r2SCAN+rVV10 run on CdCl2-type nickel(II) chloride, (0001) biaxial strain, ε = +2% finished: volume = 20.0 Å³ per atom; vs experimental value: unstrained NiCl2 (R-3m): volume 20.31 Å³/atom (diffraction)
r²SCAN run on Sr3ZrTiO7 [I4mm] (remark: doubtful: it includes the strain energy of another functional's geometry) finished: ΔE_f = -3.45 eV/atom